First-principles data

formula	space group	case	functional	remark	top optical phonon [cm⁻¹]	expt.
barium aluminum molybdenum oxide Ba₃Al₂MoO₉	P-3m1, No. 164	under an applied pressure of 6 GPa	HSE	without LO-TO splitting	795	-
Ca-Sc-Ni-Ga compound CaScNi₂Ga₂	P-3m1, No. 164	-	N12	without LO-TO splitting	247	-
RhPt2Sn	P4/mmm	-2.4% uniaxial strain along [110]	HSE	without LO-TO splitting	216	-
ordered Hg₀.₂₅Cd₀.₇₅O	Pmmm, No. 47	uniaxial [010] strain of +3%, laterally clamped	PET-OMat-S (machine-learned potential)	without LO-TO splitting	362	-
TiNiGe	Pnma	+2% uniaxial strain along [010], other dimensions held	r²SCAN	without LO-TO splitting	299	-
lead tin selenide PbSn₂Se₃	Immm, No. 71	-	r²SCAN	without LO-TO splitting	131	-
V-Ni compound V₅Ni	P2/m, No. 10	(001) plane strained biaxially by +0.5%	GGA-PBEsol	doubtful: it relaxed to a cell whose proportions differ from the given one's by over 8%; without LO-TO splitting	302	-
Hf-Zr-Ir-Pt compound Hf₂ZrIr₆Pt₃	C2/m, No. 12	(001) plane strained biaxially by -0.75%	GGA-PBEsol	without LO-TO splitting	223	-
Ga₆N₂PAs₃	P3m1, No. 156	-	MACE-MPA-0 (machine-learned potential)	without LO-TO splitting	555	-
zinc telluride (ZnTe)	P6₄22, No. 181	+0.75% uniaxial deformation along [0001]	r²SCAN	without LO-TO splitting	188	unstrained ZnTe (F-43m): highest zone-centre phonon 176.8 cm⁻¹ (inelastic neutron scattering at room temperature)
Cd5S4Te	P3m1	-	GGA-PBEsol	without LO-TO splitting	291	-
Hf4SnC2As	P-6m2	-	GGA-PBEsol	without LO-TO splitting	577	-